Calculated properties

Sc2Rh5CuB2 (P4/mbm), Li substituting for Cu, 1 in 4 by r2SCAN+rVV10 -> substitution energy -0.18 eV
dinickel germanide (P6̄2m, No. 189), Zn incorporated on the Ge sublattice (site 1 of 2), 1 in 9 by GGA-PBEsol -> substitution energy 0.90 eV
KRhTe₂ (R3̄m, No. 166) by HSE06 -> theoretical widest gap near the Fermi level 0.995 eV, theoretical gap between filled and empty levels 0.995 eV
Hf2ZrTiN4 (P4/mmm), Nb substituting for Zr, 1 in 4 by GGA-PBEsol -> density of states within about 0.4 eV of the Fermi level 0.364 states/eV per atom
Ag3Sn (I4/mmm) by r²SCAN -> lattice constant a 4.270 Å, lattice constant c 8.284 Å
Rb₂PdH₂(001) surface (I4/mmm, No. 139), 6.3 Å film by HSE06 -> distance between the film's outermost nuclei 3.537 Å, shortest distance between two atoms 1.699 Å
Ce₂Pd₂Pb (P4/mbm, No. 127) by HSE06 -> theoretical band gap 0.00 eV
Pt9ZnSn2 (P4/mmm), Bi substituting for Sn, 1 in 8 by OFR2 (remark: doubtful: it includes the strain energy of another functional's geometry) -> substitution energy 1.27 eV
cesium sodium iron chloride (I4/mmm, No. 139) by AM05 -> largest spin moment on one atom 3.917 μB; vs measured: Cs2NaFeCl6 (Fm-3m): ordered moment 3.4 μB (for Fe, 1.5 K, neutron powder diffraction)
Li₄TeO₅ (P1̄, No. 2) by GGA-PBEsol -> theoretical widest gap near the Fermi level 2.927 eV, theoretical gap between filled and empty levels 2.927 eV
NbPdSi (Pnma, No. 62), Co incorporated on the Pd sublattice, 1 in 8 by vdW-DF2 (remark: doubtful: it includes the strain energy of another functional's geometry) -> substitution energy -0.14 eV
Ti₂Nb₂Mo₅ (Immm, No. 71) by GGA-PBEsol -> theoretical band gap 0.00 eV
stannite-type Cu₂HgSiTe₄(100) surface, 9.1 Å film by LDA -> work function 4.57 eV
Pt₉InSn₂ (P4/mmm, No. 123), neutral Sn-site vacancy, 24-atom cell by r²SCAN -> density of states within about 0.4 eV of the Fermi level 0.640 states/eV per atom
cobalt aluminide (P2₁3, No. 198) by LDA (remark: doubtful: it includes the strain energy of another functional's geometry) -> energy of formation -0.50 eV/atom; vs measured: CoAl (Pm-3m): formation enthalpy -26.4 kcal/mol, or -0.572 eV/atom (298 K)
ZrCoSi (P4/nmm, No. 129), As incorporated on the Si sublattice, 1 in 8 by r2SCAN+rVV10 -> density of states within about 0.4 eV of the Fermi level 0.610 states/eV per atom